crystal & symmetry & system & method & remark & result & expt. \\
\hline
HfRuGa2 & Cmcm & - & optB88-vdW & - & density of states N(E) averaged over approximately EF ± 0.2 eV 0.710 states/eV per atom & - \\
Sc2VAlO6 & R3, No. 146 & - & r2SCAN & doubtful & calculated Eg 0.00 eV & - \\
CdHg3S4 & R3m, No. 160 & +1.6% uniaxial strain along [1-100] & r2SCAN & doubtful: the gap is so narrow that the bands may be crossed or inverted & calculated Eg (direct) 0.058 eV & - \\
PdAgBr6 & C2/m, No. 12 & +1% biaxial strain in the (001) plane & rev-vdW-DF2 & - & density of states N(E) averaged over approximately EF ± 0.2 eV 0.354 states/eV per atom & - \\
BaSn & R-3m & - & r2SCAN & - & average volume per atom 42.0 Å^3/atom & BaSn (Cmcm): volume 38.53 Å³/atom (diffraction) \\
LaSb2 (lanthanum diantimonide) & P4/nmm, No. 129 & - & PBEsol+U & - & density of states N(E) averaged over approximately EF ± 0.4 eV 0.712 states/eV per atom & - \\
H3Te2 & P1 & - & PET-OMAD-S+D3(BJ) (machine-learned potential) & - & average volume per atom 16.2 Å^3/atom & - \\
BaCa2Zn2Ga2 & R-3m & - & vdW-DF & - & enthalpy of formation -0.43 eV/atom & - \\
C14N2H6TeSe & P1, No. 1 & - & HSE06+D3(BJ) & doubtful: the cell isn't fully relaxed & average volume per atom 12.0 Å^3/atom & - \\
Fe5Ge & Cmmm, No. 65 & - & WC & - & density of states N(E) averaged over approximately EF ± 0.2 eV 0.929 states/eV per atom; spin polarisation near the Fermi level -19.99 %; maximum local spin moment 2.445 Bohr magnetons & - \\
NaAuI6 & P-1, No. 2 & - & HSE06 & - & average volume per atom 47.9 Å^3/atom & - \\
Ba2CuP2 & Cmc21, No. 36 & +4.5% shear strain between [100] and [001] & r2SCAN & - & density of states N(E) averaged over approximately EF ± 0.2 eV 0.586 states/eV per atom; E(ε) − E(0) 3.162 meV per atom; σ_shear 0.755 GPa & - \\
copper aluminate spinel & - & +0.5% uniaxial strain along [001] & r2SCAN & - & magnetic moment 0.14 μ_B/atom & - \\
Ti2Ir3Ni2Al3 & P4mm & - & PBEsol & - & density of states N(E) averaged over approximately EF ± 0.2 eV 0.667 states/eV per atom & - \\
FePt6Cu & P4/mmm, No. 123 & - & PET-OMat-S (machine-learned potential) & - & isotropic shear modulus μ (Hill approximation) 72.29 GPa; E_Hill 193.2 GPa; C11 261.4 GPa; C12 162.7 GPa; C13 166.1 GPa; C33 262.9 GPa & - \\
LaIrSi & P213, No. 198 & at 1 GPa & r2SCAN & - & average volume per atom 21.8 Å^3/atom & LaIrSi (P213) at ambient pressure: volume 21.47 Å³/atom (diffraction) \\
willemite-II Si3N4 & I-43d & +1.5% biaxial strain in the (001) plane, other dimensions held & PBEsol & - & calculated Eg (direct) 4.006 eV & unstrained Si3N4 (c (cubic), Fd-3m): band gap 4.8 eV \\
Mg3Hg2S4Se & I-4m2, No. 119 & - & PET-OMat-S (machine-learned potential) & without LO-TO splitting & highest Γ-point phonon frequency 364 cm⁻¹ & - \\
Ta2B (ditantalum boride) & I4/mcm, No. 140 & +3% biaxial strain in the (001) plane & rSCAN & - & density of states N(E) averaged over approximately EF ± 0.2 eV 0.469 states/eV per atom & - \\
In2N & P63mc, No. 186 & - & OFR2 & - & density of states N(E) averaged over approximately EF ± 0.2 eV 0.248 states/eV per atom & - \\
Mn3Pd7 & C2/m, No. 12 & spins ferromagnetic & r2SCAN & - & calculated Eg 0.00 eV & - \\
Au2Cu3NiGa2 & Amm2, No. 38 & on the lattice of Au2Cu3NiSn2 & PBEsol & - & density of states N(E) averaged over approximately EF ± 0.2 eV 0.431 states/eV per atom & - \\
Ni3Te2 & Cmcm & - & PBEsol & - & density of states N(E) averaged over approximately EF ± 0.2 eV 0.674 states/eV per atom & - \\
CdSiCl6 & R-3, No. 148 & - & HSE06 & - & average volume per atom 22.7 Å^3/atom & - \\